Calculated properties

Compound & Symmetry & Case & experiment & Method & Remark & Result \\
\hline
Se$_{2}$Te$_{2}$TiZr & - & 2D slab & - & LDA & doubtful & density of states within about 0.2 eV of the Fermi level 0.292 states/eV per atom \\
body-centered cubic lanthanum & - & - & - & r²SCAN+rVV10 & - & density of states within about 0.2 eV of the Fermi level 2.718 states/eV per atom; mean Fermi velocity 2.988 10⁵ m/s; energy relative to the hcp structure 94.98 meV/atom \\
rock salt barium telluride & Fm$\bar{3}$m & -1.2% axial strain in the [001] direction & - & PBEsol0 & - & computed band gap 2.69 eV \\
Al$_{2}$BGaSb$_{4}$ & P3m1 & - & - & SevenNet-0 (machine-learned potential) & - & shear modulus (Hill average) 14.31 GPa; Young's modulus (Hill average) 38.98 GPa; elastic constant C11 61.42 GPa; elastic constant C12 35.77 GPa; elastic constant C13 34.69 GPa; elastic constant C33 100.8 GPa \\
Ge$_{3}$Pb & P$\bar{4}$m2 & at the lattice parameters of SnGe$_{3}$ & - & r²SCAN+rVV10 & doubtful & density of states within about 0.2 eV of the Fermi level 0.054 states/eV per atom \\
zinc-blende AlP & F-43m & +1.2% uniaxial strain along [110] & - & PET-OMat-S+D3(BJ) (machine-learned potential) & - & lowest optical phonon at the zone centre (negative if imaginary) 438.7 cm⁻¹ \\
L12 Al$_{3}$Lu & - & at the lattice parameters of LuGa$_{3}$ & - & PBE & doubtful & mean Fermi velocity 6.766 10⁵ m/s \\
bismuth cobaltite & R3c & ε$_{biax}$ = +2% in the (0001) plane, all other strains zero & - & LDA & doubtful: the average over energy may be far from the value at the Fermi level itself, and can even change the other way & density of states within about 0.2 eV of the Fermi level 0.368 states/eV per atom \\
C$_{8}$Si$_{7}$Ta & P3m1 & - & - & PBEsol & - & density of states within about 0.4 eV of the Fermi level 0.119 states/eV per atom \\
S$_{4}$SiSn & P3m1 & - & - & r²SCAN+D3(BJ) & - & formation energy -0.57 eV/atom \\
CsCl-type ruthenium aluminide & - & - & shear modulus 106 GPa (polycrystal, experimental column of Table 8), Young's modulus 267 GPa (B2) & r2SCAN & - & density of states within about 0.2 eV of the Fermi level 0.747 states/eV per atom; mean Fermi velocity 5.869 10⁵ m/s; shear modulus (Hill average) 118.6 GPa; Young's modulus (Hill average) 302.0 GPa; elastic constant C11 351.0 GPa; elastic constant C12 157.9 GPa \\
MoS$_{8}$W$_{3}$ & P$\bar{6}$m2 & -2.25% equibiaxial strain in (0001) & Mo0.25W0.75S2 (alloy, P63/mmc): optical gap 1.9 eV (1 layer, reflectance contrast at room temperature) & HSE06@PBE & - & computed smallest direct gap 2.405 eV \\
sodium germanide & Fd$\bar{3}$m & - & - & LDA & doubtful & density of states within about 0.2 eV of the Fermi level 0.330 states/eV per atom \\
Cd$_{5}$MgSe$_{6}$ & P$\bar{3}$m1 & - & - & SevenNet-l3i5 (machine-learned potential) & - & volume 23.3 Å³/atom \\
alpha-cristobalite germanium oxide & P4$_{1}$2$_{1}$2 & -1.6% equibiaxial strain in (110) & unstrained GeO2 (rutile, P42/mnm): band gap 4.68 eV (10 K, optical absorption) & PBEsol & - & computed band gap 3.36 eV \\
C$_{2}$Hf$_{2}$N$_{3}$Ti$_{3}$ & I4/mmm & - & - & LAK & - & computed band gap 0.00 eV \\
W6Mo & Fmmm & - & - & GFN1-xTB (tight binding) & - & lowest optical phonon at the zone centre (negative if imaginary) 45.67 cm⁻¹ \\
NbScSi & Fmmm & - & - & PBEsol & - & density of states within about 0.2 eV of the Fermi level 0.602 states/eV per atom \\
MgS$_{3}$Ti & P4mm & - & - & rev-vdW-DF2 & - & volume 24.5 Å³/atom \\
BrCl$_{5}$Ru$_{2}$ & Amm2 & ε$_{biax}$ = +3% in the (001) plane, all other strains zero & - & rev-vdW-DF2 & - & density of states within about 0.2 eV of the Fermi level 0.843 states/eV per atom; mean in-plane stress, positive in tension 1.900 GPa \\
GeP$_{2}$Sn & I$\bar{4}$2d & - & - & AM05 & - & density of states within about 0.2 eV of the Fermi level 0.247 states/eV per atom \\
AlEr$_{3}$N & Pm$\bar{3}$m & - & - & PBEsol & - & density of states within about 0.2 eV of the Fermi level 2.507 states/eV per atom; spin polarisation near the Fermi level -86.40 %; largest spin moment on one atom 2.559 μB \\
double perovskite barium magnesium tungstate & - & -4.5% strain along [001], no Poisson relaxation & - & PBE0@PBE & - & computed band gap 5.20 eV \\
B1 cesium chloride & - & - & CsCl (Pm-3m): highest zone-centre phonon 101 cm⁻¹ (film, far-infrared transmission) & PBEsol & without LO-TO splitting & highest zone-center phonon 98 cm-1 \\
3C-silicon carbide & - & -0.5% equibiaxial strain in (111) & unstrained SiC (3C (zinc blende), F-43m): highest zone-centre phonon 797.5 cm⁻¹ (292 K, FTIR reflectance) & PBEsol & without LO-TO splitting & highest zone-center phonon 797 cm-1 \\
Li2CdSnS4 & Pmn21 & - & a = 7.955, b = 6.968, c = 6.489 Å (296 K, diffraction, on the paper's own axes) & PBEsol & - & lattice constant a 7.941 Å; lattice constant b 6.935 Å; lattice constant c 6.492 Å; density 3.467 g/cm³; mean distance to the nearest neighbour 2.413 Å; shortest distance from Li to its first shell of neighbours 2.391 Å \\
mercuric selenide & P3$_{2}$21 & - & - & LDA & doubtful: it relaxed to a cell whose proportions differ from the given one's by over 8% & lowest optical phonon at the zone centre (negative if imaginary) 31.01 cm⁻¹ \\
Cd$_{2}$MgS$_{4}$Zn & Pmmm & - & - & SevenNet-0 (machine-learned potential) & - & formation energy -0.70 eV/atom \\
K$_{3}$NbO$_{8}$ & I$\bar{4}$2m & at the lattice parameters of Rb$_{3}$NbO$_{8}$ & - & PBE & - & mean electronic relative permittivity 2.534; long-wavelength refractive index (mean over directions) 1.592; birefringence (extraordinary less ordinary index) -0.017 \\
CrN$_{2}$Nb & P4/mmm & +1.5% axial strain in the [100] direction & - & HSE06 & - & computed band gap 0.00 eV \\
AlGa$_{2}$N$_{3}$ & P3m1 & - & - & PET-OMat-S (machine-learned potential) & - & volume 11.4 Å³/atom \\
O$_{6}$PbSr$_{2}$Ti & Fm$\bar{3}$m & - & - & LDA & - & volume 13.2 Å³/atom \\